Calculated properties

Experimentally, AlN (P63mc) has an ionisation energy of 9.5 eV (air-exposed epitaxial film, unchanged after sputter and anneal, synchrotron ARUPS).
Task: estimate the DFT (PBEsol) result for the (10$\bar{1}$0) surface plane of wurtzite AlN [P6$_3$mc, No. 186] (5.4 Å film).
Answer: ionization energy 5.77 eV

Q: What does DFT (PBE) give for the (100) surface plane of LaSi$_2$TaO$_8$ [I$\bar{4}$m2, No. 119] (3.4 Å film)?
A: The ionization energy is 6.67 eV.

Task: estimate the DFT (PBEsol) result for iridium incorporated on the ruthenium sublattice (IrRu) in RuLaBa$_2$O$_6$ [R$\bar{3}$, No. 148] (25% Ir).
Answer: unit-cell parameter a 6.057 Å, unit cell dimension c 14.56 Å, mean dopant-site bond length (CN = 6) 1.958 Å and change in cell volume per atom 0.129 %

Q: What does DFT (PBE) give for WNbCSi [Pmm2, No. 25]?
A: The near-Fermi-level density of states (DOS, window half-width ≈ 0.4 eV) is 0.438 states/eV per atom.

Task: estimate the DFT-LDA result for an atomically thin sheet of Ga$_3$AlTe$_4$ (remark: doubtful: it includes the strain energy of another functional's geometry).
Answer: mixing energy relative to isostructural AlTe and GaTe sheets -9.067 meV/atom

Q: What does DFT (PBEsol) give for the (100) surface plane of InSc$_4$N$_5$ [C2/m, No. 12] (4.6 Å film)?
A: The surface formation energy is 3.37 J/m^2.

Q: What does DFT (PBE) give for a thin (001)-oriented layer of HgNa (about 8 Å thick, with Ga for the outermost Hg)?
A: The average distance from each atom to its closest neighbor is 2.945 Å, the distance between the outermost atomic planes is 5.694 Å and the distance from a substituted site to the nearest host atom in the film is 2.942 Å.

Task: estimate the PBE+D3(BJ) result for the (11$\bar{2}$0) surface plane of CuPt-ordered Ga$_2$AsSb (8.3 Å film) (remark: doubtful: it includes the strain energy of another functional's geometry).
Answer: surface formation energy 0.67 J/m^2

Task: estimate the HSE06 hybrid DFT result for ZnMg$_3$S$_4$ [P$\bar{4}$3m, No. 215] (remark: doubtful: it includes the strain energy of another functional's geometry).
Answer: ΔE$_{mix}$ vs. F$\bar{4}$3m ZnS and F$\bar{4}$3m MgS 7.962 meV/atom

Task: estimate the PET-OMat-S (machine-learned potential) result for the (001) surface of Ni2Si [Pnma] (7.0 Å film).
Answer: surface formation energy 2.11 J/m^2

Q: What does LAK give for Ta3Sn [Pm-3n] (remark: doubtful: the average over energy may be far from the value at the Fermi level itself, and can even change the other way)?
A: The near-Fermi-level density of states (DOS, window half-width ≈ 0.4 eV) is 0.817 states/eV per atom.

Task: estimate the r2SCAN meta-GGA result for the (110) surface of chalcopyrite AgGaS2 [I-42d] (8.0 Å film).
Answer: E$_{vac}$ − E$_{CBM}$ 4.05 eV

Task: estimate the DFT (PBE) result for the (010) surface plane of PtTiGe$_2$ [Pmc2$_1$, No. 26] (19.4 Å film).
Answer: surface formation energy 1.25 J/m^2

Task: estimate the DFT-LDA result for SnGe [P$\bar{6}$m2, No. 187].
Answer: near-Fermi-level density of states (DOS, window half-width ≈ 0.2 eV) 0.051 states/eV per atom

Task: estimate the DFT (PBEsol) result for a neutral arsenic vacancy (VAs) in AuLiAsCl [Pmmn, No. 59] (32-atom cell).
Answer: near-Fermi-level density of states (DOS, window half-width ≈ 0.4 eV) 0.220 states/eV per atom

As measured, Ta (Im-3m) has a volume of 18.06 Å³/atom (diffraction).
Q: What does CHGNet 0.3.0 (machine-learned potential) give for body-centered cubic Ta?
A: The mean atomic volume is 18.4 Å³/atom.

In experiments on SnO (P4/nmm), the ionisation energy is 4.65 eV (film, p-type, measured in air, photoelectron spectroscopy in air).
Task: estimate the DFT-LDA result for an atomically thin sheet of romarchite (SnO) (3 layers).
Answer: ionization energy 4.55 eV

Task: estimate the DFT (PBE) result for the (100) surface plane of B-phase VO$_2$ (5.7 Å film).
Answer: net spin moment 0.33 Bohr magnetons per atom

Task: estimate the DFT (PBEsol) result for an atomically thin sheet of SnSSe (remark: doubtful).
Answer: ionization energy 6.11 eV

Q: What does DFT (PBEsol) give for GaInCu$_2$O$_4$ [P$\bar{3}$m1, No. 164]?
A: The formation enthalpy is -1.24 eV per atom.

Task: estimate the DFT (PBEsol) result for an atomically thin sheet of Si$_5$C$_3$ (remark: doubtful: the cell and its end members may not have kept one structure).
Answer: mixing energy relative to isostructural C and Si sheets 244.8 meV/atom

Task: estimate the MACE-MPA-0 (machine-learned potential) result for NbTiCaBaO$_6$ [P4mm, No. 99].
Answer: mean atomic volume 13.2 Å³/atom

Task: estimate the DFT (PBEsol) result for the (100) surface plane of orthorhombic OsB$_2$ [Pmmn, No. 59] (8.6 Å film).
Answer: average distance from each atom to its closest neighbor 1.890 Å, slab thickness between the outermost nuclei 7.047 Å and minimum distance between any two atoms 1.710 Å

Task: estimate the DFT (PBEsol) result for a neutral Se vacancy in BaNiSe2 [R-3m] (32-atom cell) (remark: doubtful: the moment doesn't fit the electron count, so bands are partly filled on this k-mesh).
Answer: net spin magnetic moment per cell 5.747 μ_B and largest atomic spin magnetic moment 1.129 μ_B

Q: What does PBE0@PBE give for a sheet of AlGa5Se6?
A: The computed bandgap is 3.39 eV.

Q: What does DFT (PBE) give for Li$_2$NaKTe$_2$ [Pmma, No. 51]?
A: The computed min. direct gap is 2.016 eV.

Q: What does r2SCAN meta-GGA give for Ni$_2$CdO$_4$ [Fd$\bar{3}$m, No. 227]?
A: The net spin moment is 0.29 Bohr magnetons per atom.

Q: What does rev-vdW-DF2 give for Ta2NiSe5 [Cmcm]?
A: The near-Fermi-level density of states (DOS, window half-width ≈ 0.4 eV) is 0.264 states/eV per atom.

Q: What does r2SCAN meta-GGA give for the (110) surface plane of AlSb [F$\bar{4}$3m, No. 216] (19.8 Å film) (remark: doubtful: it includes the strain energy of another functional's geometry)?
A: The surface formation energy is 0.65 J/m^2.

Q: What does MACE-MPA-0 (machine-learned potential) give for the (11$\bar{2}$0) surface plane of VTaN$_2$ [P$\bar{6}$m2, No. 187] (7.1 Å film)?
A: The surface formation energy is 1.97 J/m^2.

In experiments on WS2 (P63/mmc), the smallest direct gap is 1.98 eV (300 K, A exciton transition energy, exciton binding not added).
Task: estimate the DFT-LDA result for 2H-WS$_2$.
Answer: computed min. direct gap 1.910 eV

In experiments on the (001) surface of Cu (Fm-3m), the work function is 4.59 eV (fcc, single crystal, (001) face).
Task: estimate the DFT (PBEsol) result for the (001) surface plane of fcc Cu (14.5 Å film).
Answer: work function 4.64 eV